Calculated properties

Formula, Space group, Case, experimental value, Theory, Remark, Result
Pb2SSe, "Pmmn, no. 59", -, -, DFT-PBE, -, cell volume per atom 28.6 Å^3/atom
LiTaO3, R-3c, -, "LiTaO3 (R3c): band gap = 4.8 eV (powder, UV-vis diffuse reflectance)", DFT-PBE, -, calculated band gap 3.39 eV
hafnium zirconium nitride HfZr5N6, "P2/m, no. 10", "+2.4% biaxial strain in the (001) plane, other dimensions held", -, DFT-PBEsol, -, nearest-neighbor distance averaged over all atoms 2.291 Å; shortest center-to-vertex distance in the Zr coordination polyhedron 2.297 Å; longest Zr bond length in the first coordination shell 2.342 Å
C3Ge2Pb5, "R3m, no. 160", -, -, DFT-PBE, doubtful: it includes the strain energy of another functional's geometry, formation energy 0.58 eV atom⁻¹
scandium indium aluminum nitride Sc2In3AlN6, "Amm2, no. 38", -1.5% uniaxial strain along [010], -, DFT-PBEsol, -, strain energy 2.002 meV per atom; uniaxial normal stress (compression negative) -3.657 GPa
O8Si2SnZr, "I-4m2, no. 119", -, -, DFT-PBE, -, hole effective mass m_h* harmonically averaged over directions 2.358 m₀
AlAuClN, "R3m, no. 160", -, -, PBE+D3(BJ), -, volumetric mass density 5.902 g/cc; nearest-neighbor distance averaged over all atoms 2.085 Å; cell length a 3.794 Å
nickel boride Ni4B3, "C2/c, no. 15", +2% biaxial strain in the (100) plane, -, DFT (r2SCAN), -, calculated band gap 0.00 eV
BIn3P4, "P-43m, no. 215", -, -, DFT-PBEsol, -, cell volume per atom 21.2 Å^3/atom
lutetium indium gallium oxide Lu2InGaO6, "P-3m1, no. 164", -, -, hybrid DFT (HSE06), -, calculated band gap 2.92 eV
Mn4Ir3RhSi4, Pm, -2.4% uniaxial strain along [010], -, DFT-PBE, -, cell volume per atom 13.9 Å^3/atom
gallium telluride GaTe, -, "two-dimensional (2D) nanosheet, on the lattice of GaSe", -, DFT-PBEsol, -, average electron effective mass 0.27 m₀